Computed values

Calculations on orthorhombic MoP3 in #62 with r2SCAN, from the Fermi surface yield an average plasma frequency of 2.71 eV. With r2SCAN, from the Fermi surface, we obtain for orthorhombic SrIn2 in #74 an average plasma frequency of 2.95 eV. Calculations on tetragonal OsGa2Sn in #136 with PBEsol, from the Fermi surface yield an average plasma frequency of 0.99 eV. With r2SCAN, from the Fermi surface, we obtain for tetragonal LiAu2Ga in #123 an average plasma frequency of 7.95 eV. With r2SCAN, from the Fermi surface, we obtain for TaS2 in C2/m an average plasma frequency of 2.60 eV. Experiment gives TaS2 (P63/mmc) a plasma energy of 2.98 eV (roughly, in the basal plane, from the integrated optical conductivity, on a single crystal). With r2SCAN, from the Fermi surface, we obtain for tetragonal Ta4NiGe in #97 an average plasma frequency of 2.02 eV. Calculations on tetragonal LuTe5 in #129 with r2SCAN+rVV10, from the Fermi surface yield an average plasma frequency of 6.95 eV. Calculations on tetragonal Sc5Pt2Sb in #140 with r2SCAN, from the Fermi surface yield an average plasma frequency of 1.53 eV. With r2SCAN, from the Fermi surface, we obtain for cubic LiCo2Ge in #225 an average plasma frequency of 5.37 eV. With r2SCAN, from the Fermi surface, we obtain for ScAu in Pm-3m an average plasma frequency of 5.90 eV. With r2SCAN, from the Fermi surface, we obtain for BiNi3Se6 in R-3 an average plasma frequency of 1.31 eV. With r2SCAN+rVV10, from the Fermi surface, we obtain for monoclinic La2SiBr2 in #12 an average plasma frequency of 2.00 eV. With r2SCAN, from the Fermi surface, we obtain for hexagonal CaCu4Ga in #187 an average plasma frequency of 6.43 eV. With r2SCAN, from the Fermi surface, we obtain for Sr2MgSi in P4/nmm an average plasma frequency of 1.82 eV. With r2SCAN, from the Fermi surface, we obtain for monoclinic ZrTe3 in #11 an average plasma frequency of 3.86 eV. With r2SCAN, from the Fermi surface, we obtain for hexagonal CsY3Zn4Te2 in #194 an average plasma frequency of 2.02 eV.